Computed values

1. rhombohedral Cd3HgS2Se2 (R3m): DFT (r2SCAN) volume 27 Å³/atom
2. BaGd2O3 (C2/m): SevenNet-0 (machine-learned potential) volume 17 Å³/atom
3. triclinic SnSr4Si2GeO12 (P1): DFT (PBEsol) volume 15 Å³/atom
4. MoS2 (R-3m): r2SCAN+rVV10 volume 18 Å³/atom [lab value: MoS2 (R3m): volume = 17.68 Å³/atom (diffraction)]
5. hexagonal close-packed Pt: DFT (r2SCAN) volume 15 Å³/atom [lab value: Pt (Fm-3m): volume = 15.08 Å³/atom (diffraction)]
6. cubic In2ZnSe4 (Fd-3m): r2SCAN+D3(BJ)-ATM volume 25 Å³/atom [lab value: In2ZnSe4 (I-4): volume = 26.60 Å³/atom (diffraction)]
7. CsH2I (Pmmn), +0.8% biaxial strain in the (001) plane: MS2 volume 32 Å³/atom
8. tetragonal InAuSb2 (P4/mmm): DFT (r2SCAN) volume 26 Å³/atom
9. TaCuGa2 (P4/mmm): DFT-LDA volume 14 Å³/atom
10. zinc-blende AlAs (F-43m), -1% biaxial strain in the (111) plane: r2SCAN+D4 volume 22 Å³/atom [lab value: unstrained AlAs (F-43m): volume = 22.67 Å³/atom (diffraction)]
11. monoclinic SbInS3 (P21/m): PET-OMAD-S (machine-learned potential) volume 24 Å³/atom
12. ScAgGa (P-6m2), -0.75% uniaxial strain along [1-100]: mBEEF volume 19 Å³/atom
13. TiCo2Al2 (I4/mmm), at 6 GPa: MACE-MPA-0 (machine-learned potential) (remark: doubtful: it relaxed to a cell whose proportions differ from the given one's by over 8%) volume 13 Å³/atom
14. tetragonal AgPdZr (I4mm): r2SCAN+SOC volume 18 Å³/atom
15. trigonal TaW5N6 (P3m1): rMS-RPBEl volume 12 Å³/atom
16. wurtzite MgTe, +0.75% biaxial strain parallel to (0001): DFT (r2SCAN) volume 34 Å³/atom [lab value: unstrained MgTe (P63mc): volume = 33.00 Å³/atom (diffraction)]